DFT results

Calculations on Ag2GeS3 (Cmc21) with hybrid DFT (HSE06) yield a calculated minimum vertical gap between the valence and conduction bands of 1.80 eV. When Ag2GeS3 (Cmc21) is measured, the smallest direct gap is 2.13 eV (powder, UV-vis diffuse reflectance).
Calculations on LiLaS2 (P3m1) with hybrid DFT (HSE06) yield a calculated minimum vertical gap between the valence and conduction bands of 4.03 eV.
Calculations on RaPb2F6 (I4/mmm) with hybrid DFT (HSE06) yield a calculated minimum vertical gap between the valence and conduction bands of 5.94 eV.
Calculations on CaPb4(PO4)3(OH) (P6_3) with hybrid DFT (HSE06) yield a calculated minimum vertical gap between the valence and conduction bands of 5.38 eV and a calculated energy gap including spin-orbit interaction of 4.88 eV.
With hybrid DFT (HSE06), we obtain for LiNbRhTl (F-43m) a calculated minimum vertical gap between the valence and conduction bands of 1.42 eV.
With r2SCAN+U, we obtain for NaCo2AuO4 (P-6m2) a calculated minimum vertical gap between the valence and conduction bands of 1.78 eV.
With hybrid DFT (HSE06), we obtain for K3P4F3 (P2/m) a calculated minimum vertical gap between the valence and conduction bands of 1.42 eV.
Calculations on PbPdF4 (I4/mcm) with hybrid DFT (HSE06) yield a calculated minimum vertical gap between the valence and conduction bands of 3.39 eV.
With hybrid DFT (HSE06), we obtain for ThOsTe3 (Cmcm) a calculated minimum vertical gap between the valence and conduction bands of 0.83 eV.
With hybrid DFT (HSE06), we obtain for RbB2F7 (C2) a calculated minimum vertical gap between the valence and conduction bands of 10.74 eV.
Calculations on BaCd2I2Br4 (I4/mmm) with hybrid DFT (HSE06) yield a calculated minimum vertical gap between the valence and conduction bands of 1.03 eV.
Calculations on LiTaOF4 (Pnma) with DFT (r2SCAN) yield a calculated minimum vertical gap between the valence and conduction bands of 4.48 eV.
Calculations on Hg2HfCl6 (P-1) with HSE06+D3 yield a calculated minimum vertical gap between the valence and conduction bands of 3.88 eV and a ρ_calc of 5.53 g/cm3.
With hybrid DFT (HSE06), we obtain for CaCl2F8 (I422) a calculated minimum vertical gap between the valence and conduction bands of 5.35 eV.
Calculations on zinc bromide (R-3m) with hybrid DFT (HSE06) yield a calculated minimum vertical gap between the valence and conduction bands of 4.66 eV.
With hybrid DFT (HSE06), we obtain for HgZnSe2 (P-4m2) a calculated minimum vertical gap between the valence and conduction bands of 0.91 eV.
With r2SCAN+rVV10, we obtain for α-sodium antimony disulfide a calculated minimum vertical gap between the valence and conduction bands of 1.09 eV. In the lab, NaSbS2 (alloy, Fm-3m) shows a smallest direct gap of 2.0 eV (film, optical absorption).
With DFT (r2SCAN), we obtain for rubidium tetrafluoroaluminate (P4/mbm) a calculated minimum vertical gap between the valence and conduction bands of 8.31 eV.
Calculations on Mg2PbP2 (P63/mmc) with hybrid DFT (HSE06) yield a calculated minimum vertical gap between the valence and conduction bands of 1.88 eV.
Calculations on bismuth niobate (C2/c) with hybrid DFT (HSE06) yield a calculated minimum vertical gap between the valence and conduction bands of 3.78 eV. Experiment gives BiNbO4 (P-1) an optical gap of 3.36 eV (at an unstated temperature, by diffuse reflectance, on a polycrystal).
Calculations on CuAl3As2Se2 (P-4m2) with hybrid DFT (HSE06) yield a calculated minimum vertical gap between the valence and conduction bands of 2.03 eV.
With hybrid DFT (HSE06), we obtain for RbNaZnTe2 (Cccm) a calculated minimum vertical gap between the valence and conduction bands of 2.74 eV.
Calculations on Rb2WO2F4 (Cm) with hybrid DFT (HSE06) yield a calculated minimum vertical gap between the valence and conduction bands of 5.88 eV.
Calculations on InVO4 (I41/amd) with hybrid DFT (HSE06) yield a calculated minimum vertical gap between the valence and conduction bands of 4.16 eV.